Calculated properties

La3AsS3(31-42) (R3c, #161) by DFT (r2SCAN) → surface energy 0.81 J/m²
ordered aeschynite-type WFeYO6 by r2SCAN+U → density 6.75 g/cm³, energy above competing phases -20 meV/atom
Ir2CaO4 (Fd-3m, #227) by hybrid DFT (HSE06) → calculated band gap 2.91 eV
RaBiO2(BO3) (P-62c) by DD-RSH-CAM with spin-orbit coupling → calculated excess of the least direct gap over the band gap by DD-RSH-CAM 0.00 eV
TiGe(210) (Pnma, #62) by DFT (r2SCAN) → surface energy 1.13 J/m²
NbTiHfC3 (Imm2, #44) by DFT (PBEsol) → shear modulus 203 GPa, Young's modulus 489 GPa
TiAl12 (P63/m) by DFT (r2SCAN) (remark: the magnetic order is undecided) → net magnetic moment 0.00 μB per atom
AlZnMgLiS4 (I-4, #82) by r2SCAN, without spin-orbit coupling, over all directions → mean electron effective mass 0.41 electron masses
Zn2As2O7 (zinc pyroarsenate) (C2/c, #15) by DFT (r2SCAN) → net magnetic moment 0.00 μB per atom
alpha-hafnium nitride bromide, C dopant on a N site (CN) by the study of a defect (r2SCAN+rVV10, against HSE06's band edges) → defect's formation energy in mid-gap, under the growth that favours it 1.44 eV
WGd2O6 (P212121, #19) by DFT (r2SCAN) → elongation of the equilibrium shape 1.06, flatness of the equilibrium shape 1.04, share of the equilibrium shape on its main form of face 41 %, mean surface energy of the equilibrium shape 1.02 J/m², formation energy of a 5 nm particle -3.129 eV per atom, sphericity of the equilibrium shape 0.93
Pt5Sr2B2 (P4/mmm, #123) by DFT (LDA) → formation energy -0.56 eV per atom
SrFeO3 (strontium ferrate(IV)) (Pm-3m, #221) by hybrid DFT (HSE06) → largest atomic moment 3.83 μB, magnetisation 0.83 T, lead of parallel spins over the best other order 8 meV per magnetic atom [measured: SrFeO3 (cubic perovskite, Pm-3m): ordered moment = 2.7 μB (for Fe, 77 K, stoichiometric, helical order)]
Ca4GeSe5 (P21/m, #11) by DFT (r2SCAN) → volume 25.7 Å³ per atom
MgTeO3 (magnesium tellurite) (Pnma, #62) by DFT (PBEsol) → bulk modulus 97 GPa
Zr7In2N8 (P-6m2, #187) by DFT (r2SCAN) → net magnetic moment 0.00 μB per atom
SrO2 (strontium dioxide) (C2/c, #15) by HSEsol → volume 14.2 Å³ per atom [measured: SrO2 (I4/mmm): volume = 13.76 Å³/atom (diffraction)]
MnP-type PdGe (Pnma), (011) surface by DFT (r2SCAN) → surface energy 1.00 J/m²
Al2RhFe2(103) (I4/mmm, #139) by DFT (r2SCAN) → surface energy 2.12 J/m²
TiSi2O6 (P6/mcc) by hybrid DFT (HSE06) → formation energy -2.96 eV per atom
CoYGe (P4/nmm, #129), spin-restricted by DFT (r2SCAN) → formation energy -0.61 eV per atom
Sr10Ni5O19 (C2/m) by DFT (r2SCAN) → volume 13.1 Å³ per atom
Nb3SeS3 (Cm, #8) by r2SCAN+rVV10 → volume 18.3 Å³ per atom
Zr2Te7 (P-31m, #162) by r2SCAN+rVV10 → exfoliation energy 19.3 meV/Å², exfoliation energy without the dispersion term 4.8 meV/Å²